DFT (PBEsol) gives CuIn<sub>31</sub>P<sub>31</sub>I in R3m a volume of 25.4 Å³/atom.

DFT (r2SCAN) gives C6MnTi5 in #12 a volume of 9.9 Å³/atom.

DFT (r2SCAN) predicts that PbTcO<sub>3</sub> in C222<sub>1</sub> has a volume of 13.3 Å³/atom.

DFT (r2SCAN) predicts that YCu5S4 in R3m has a volume of 16.4 Å³/atom.

DFT (r2SCAN) predicts that Rb<sub>2</sub>PtTeO<sub>5</sub> in P2<sub>1</sub>/m has a volume of 19.2 Å³/atom.

LAK predicts that Sr<sub>21</sub>Zn<sub>41</sub>Si<sub>3</sub>P<sub>40</sub> in P3 has a volume of 21.3 Å³/atom.

PBE0 gives OsC<sub>3</sub>O<sub>3</sub>ClF in P3<sub>1</sub> a volume of 22.9 Å³/atom.

r²SCAN+rVV10 predicts that NaLi<sub>3</sub>TiTeSe<sub>3</sub> in Pnma has a volume of 24.9 Å³/atom.

DFT (r2SCAN) predicts that NaCu<sub>6</sub>Ta<sub>8</sub>O<sub>24</sub> in Pm-3 has a volume of 11.2 Å³/atom.

DFT (r2SCAN) gives Ti47VCoGe47 in Pm a volume of 15.9 Å³/atom.

DFT (PBEsol) gives Nb<sub>7</sub>VO<sub>20</sub> in Immm a volume of 13.8 Å³/atom.

B3LYP gives Cu15CdZnB15S32 in P1 a volume of 15.3 Å³/atom.

r²SCAN+rVV10 predicts that CdInF<sub>3</sub> in P4/nmm has a volume of 15.1 Å³/atom.

DFT (r2SCAN) gives La<sub>4</sub>Cu<sub>3</sub>Si<sub>3</sub>Br in P-6m2 a volume of 23.4 Å³/atom.

DFT (r2SCAN) predicts that KBa<sub>4</sub>GeSe<sub>4</sub> in P-42m has a volume of 36.3 Å³/atom.

DFT (r2SCAN) predicts that MgZr<sub>16</sub>HgC<sub>8</sub>Te<sub>6</sub> in P-6 has a volume of 18.3 Å³/atom.

hybrid DFT (HSE06) gives AgZn<sub>2</sub>InS<sub>4</sub> in Pc a volume of 22.2 Å³/atom.

Experimentally, V2O5 (Pmmn) has a volume of 12.91 Å³/atom (diffraction). r²SCAN+rVV10 gives V2O5 in P21/m a volume of 12.2 Å³/atom.

In experiments on CuCoO2 (R-3m), the volume is 10.05 Å³/atom (diffraction). r²SCAN+U gives delafossite CuCoO2 in R-3m a volume of 9.8 Å³/atom.

r²SCAN+rVV10 gives LaReO4(CO3) in P21/c a volume of 15.5 Å³/atom.

DFT (r2SCAN) gives Li2MgNi3O8 in P63mc a volume of 9.2 Å³/atom.

r²SCAN+rVV10 predicts that Cu2MgGeSe4 in I-42m has a volume of 22.3 Å³/atom.

r²SCAN+U gives LiFeVO4 in Pnma a volume of 11.2 Å³/atom.

In the lab, NiCrO4 (Cmcm) shows a volume of 11.57 Å³/atom (diffraction). DFT (r2SCAN) gives NiCrO<sub>4</sub> in Cmcm a volume of 11.3 Å³/atom.

Measurements on CuTe (Pmmn) find a volume of 22.45 Å³/atom (diffraction). DFT (r2SCAN) gives CuTe in R3m (no spin) a volume of 24.2 Å³/atom.

DFT (r2SCAN) gives SrBi<sub>12</sub>Sc<sub>10</sub>ZrO<sub>36</sub> in P1 a volume of 14.0 Å³/atom.

DFT (r2SCAN) gives Cs<sub>6</sub>RhPd<sub>23</sub>Te<sub>12</sub> in Cm a volume of 25.3 Å³/atom.

DFT (r2SCAN) gives In<sub>8</sub>Ga<sub>3</sub>N<sub>11</sub> in P2<sub>1</sub> a volume of 14.3 Å³/atom.

DFT (r2SCAN) predicts that Fe<sub>2</sub>Co in I4/mmm has a volume of 11.5 Å³/atom.

DFT (r2SCAN) predicts that Fe8Pt in I4/mmm has a volume of 12.2 Å³/atom.

When Cd2SnO4 (Pbam) is measured, the volume is 12.51 Å³/atom (diffraction). DFT (r2SCAN) gives inverse spinel Cd<sub>2</sub>SnO<sub>4</sub> in P4<sub>1</sub>22 a volume of 14.0 Å³/atom.

r²SCAN+rVV10 gives Li<sub>4</sub>RuH<sub>6</sub> in P4/mnc a volume of 9.2 Å³/atom.